Computed values

With PBEsol, we obtain for YScAl<sub>4</sub>N<sub>6</sub> in Cm an atomic volume of 12 Å³/atom.

Calculations on the O<sub>N</sub> defect (next to 3 Sc and 3 Y) in YSc<sub>2</sub>N<sub>3</sub> in P-3m1 (site fraction 1/12) with PBEsol yield a D(E) averaged from about 0.4 eV below to about 0.4 eV above E<sub>F</sub> of 0.087 states/eV per atom.

Calculations on the Cu<sub>Ni</sub> defect (site 1 of 2) in PtNi<sub>3</sub>Si<sub>8</sub> in P4/mmm (site fraction 1/6) with PBE yield a D(E) averaged from about 0.4 eV below to about 0.4 eV above E<sub>F</sub> of 0.326 states/eV per atom.

With PBEsol, we obtain for ε-TaN (10-10) in P-62m (12.0 Å slab) a D(E) averaged from about 0.2 eV below to about 0.2 eV above E<sub>F</sub> of 0.339 states/eV per atom.

Calculations on the (111) surface of Ag in Fm-3m (12.0 Å film) with PBEsol yield a vacuum work function of 4.6 eV. Experimentally, it has a work function of 4.46 eV ((111) face).

With PBE+D3(BJ), we obtain for a 2D form of SbGaSe<sub>2</sub>Te in R3m (1L) an average nearest-neighbor distance ⟨d<sub>NN</sub>⟩ of 2.764 Å, an out-of-plane distance between the outermost atoms of 6.621 Å and an a of 3.928 Å.

With SevenNet-0 (machine-learned potential), we obtain for the Bi<sub>Si</sub> defect in fluorite-type CoSi<sub>2</sub> (site fraction 1/16) a substitution energy of 2.4 eV.

Calculations on D03 Fe<sub>3</sub>Ni with MEAM (force field) (remark: doubtful: the cell and its end members may not have kept one structure) yield an alloy formation energy referenced to the Im-3m phases of iron and nickel of -69.99 meV/atom.

With PET-MAD-S 1.6+D3(BJ) (machine-learned potential), we obtain for a 2D form of BiI<sub>3</sub> in P-31m (2 monolayers) a cleavage energy of 0.2 J/m².

Calculations on Sn<sub>2</sub>ZrTiO<sub>6</sub> in P4mm with PBEsol yield a m<sub>e</sub>* of 0.32 m_e.

With PET-OMat-S (machine-learned potential), we obtain for CoNiGeSi in P4mm (remark: without LO-TO splitting) a highest-frequency Γ mode without LO–TO splitting of 356 cm-1.

With SCAN, we obtain for In substituting for Cd in chalcopyrite CdSiAs2 in I-42d (1 in 8) (remark: doubtful: it includes the strain energy of another functional's geometry) a substitution energy of 0.8 eV.

Calculations on FeCu in P4/mmm with PBEsol (remark: doubtful: the cell and its end members may not have kept one structure) yield an alloy formation energy referenced to the Fm-3m phases of iron and copper of 131.9 meV/atom.

Calculations on a sheet of HfSSe in P3m1 (5 layers) with PBE+D3(BJ) yield a cleavage energy of 0.4 J/m².

With HSE06@PBE, we obtain for Al<sub>5</sub>P<sub>3</sub>As<sub>2</sub> (100) in Imm2 (5.9 Å slab) a valence band maximum below the vacuum level of 5.9 eV.

Calculations on the Pb<sub>Sn</sub> defect (8-fold site) in shandite Ni<sub>3</sub>Sn<sub>2</sub>S<sub>2</sub> (site fraction 1/8) with PBEsol yield a substitution energy of 0.3 eV.

Calculations on a slab cut parallel to the (110) plane of Cu (thickness of about 9 Å, with substitution of the outermost Cu by Pd) with PBEsol (remark: doubtful) yield a D(E) averaged from about 0.2 eV below to about 0.2 eV above E<sub>F</sub> of 0.497 states/eV per atom.

With PBE0@PBE, we obtain for InP (110) (6.3 Å slab) a computed E<sub>g</sub> (direct) of 2.413 eV. Experimentally, InP (F-43m) has a band gap of 1.3 eV (p-type).

With PBEsol, we obtain for the V<sub>Lu</sub><sup>0</sup> defect in zircon-type LuPO<sub>4</sub> (supercell of 36 atoms) an average outward movement of the atoms coordinating the defect site of 0.072 Å and a largest displacement of a host atom of 0.092 Å.

Calculations on MgAuGa in P31m with PBEsol yield an a of 7.374 Å and a unit-cell edge length c of 3.359 Å.

With PBEsol, we obtain for NiCu<sub>3</sub> (11-20) in R-3m (3.7 Å slab) a vacuum work function of 4.6 eV.

With GFN1-xTB (tight binding), we obtain for CSi<sub>5</sub> in C2/m an aggregate shear-wave velocity V<sub>S</sub> of 4.789 km/s and a θ<sub>D</sub> from the mean sound velocity of 610.6 K.

Calculations on anti-rutile Ti<sub>2</sub>N (001) (7.6 Å slab) with PBEsol yield a computed bandgap energy of 0.0 eV.

Calculations on a sheet of InGaSe2 in R3m (2 layers) with LDA (remark: doubtful) yield a valence band maximum below the vacuum level of 5.6 eV.

With PBE, we obtain for YbTlSSe (11-20) in R3m (4.2 Å slab) a vacuum work function of 4.8 eV.

With PBEsol, we obtain for a sheet of ZrTiSe4 (under +0.5% of biaxial strain in its plane) a vacuum work function of 5.4 eV.

Calculations on a sheet of GeCrTe3 in R-3 (2 layers) with PBE+rVV10L+U yield a magnetic moment per atom of 0.6 μB per atom.

With r²SCAN, we obtain for the F<sub>i</sub><sup>0</sup> defect in Sc<sub>4</sub>Y<sub>3</sub>N<sub>7</sub> in C2/m (42-atom cell, chemical potentials of the pure elements) a ΔE<sub>f</sub> of -0.6 eV.

Calculations on the V<sub>Sc</sub><sup>0</sup> defect in ScCd<sub>3</sub> in P6<sub>3</sub>/mmc (24-atom cell, Cd-rich growth conditions) with PET-OMAD-S (machine-learned potential) yield a ΔE<sub>f</sub> of 0.6 eV.

With r2SCAN+SOC, we obtain for the Se<sub>B</sub> defect in CrB-type NbB (site fraction 1/14) a D(E) averaged from about 0.4 eV below to about 0.4 eV above E<sub>F</sub> of 0.297 states/eV per atom.

Calculations on the V<sub>Mg</sub><sup>0</sup> defect (site 3 of 4) in Mg<sub>4</sub>GeSiO<sub>8</sub> in Ima2 (supercell of 28 atoms) with PBE yield a M<sub>tot</sub> per cell of 2 Bohr magnetons and a maximum local spin moment of 0.433 Bohr magnetons.

Calculations on rock salt MgS (001) (7.8 Å slab) with MS2 yield an E<sub>vac</sub> − E<sub>CBM</sub> of 2.4 eV.